First-principles data

When GaAl2AsSb2 (Cm) is calculated with HSE06@PBE, the computed band gap is 1.4 eV.
We ran MS2 on YAlGe (yttrium aluminum germanide) (I41md) (keeping the LaAlGe lattice) and found that its computed band gap is 0.0 eV.
When Ruddlesden-Popper Ba2SnO4 ((110) biaxial strain, ε_∥ = +3%, ε_⊥ = 0) is calculated with PBE0@PBE, the computed band gap is 4.7 eV.
We ran PBE0@PBE on Sn6Ge2SSe5Te2 (Pm) and found that its computed band gap is 1.8 eV.
We ran DFT-PBEsol on HfMoN2 (hafnium molybdenum nitride) (P3m1) and found that its computed band gap is 0.0 eV.
When GeSi2 (P-3m1) ((0001) biaxial strain, ε_∥ = +2%, ε_⊥ = 0) is calculated with DFT (LDA), the computed band gap is 0.5 eV.
We ran PBE+D3(BJ) on In6SbAs5 (P3m1) (-3% uniaxial strain along [0001], other dimensions held) and found that its computed band gap is 0.0 eV.
In experiments on unstrained AgHgAsS3 (Cc), the optical gap is 1.9 eV (at an unstated temperature). We ran PBE+D3 on laffittite (AgHgAsS3) (-0.5% isotropic strain within the (001) plane) and found that its computed band gap is 1.2 eV.
When Li2ZrWO6 (lithium zirconium tungsten oxide) (P4/m) is calculated with WC, the computed band gap is 2.1 eV.
We ran PW91 on Mo3C2Si (P63/mmc) and found that its computed band gap is 0.0 eV.
We ran DFT-HSE06 on PbTiO2Se (P4/mmm) (remark: doubtful: the step to a band edge, which was taken from another method's bands, may not hold here) and found that its computed band gap is 0.5 eV.
When Li4AuCuSb2 (lithium gold copper antimonide) (R3m) is calculated with LDA (VWN), the computed band gap is 0.0 eV.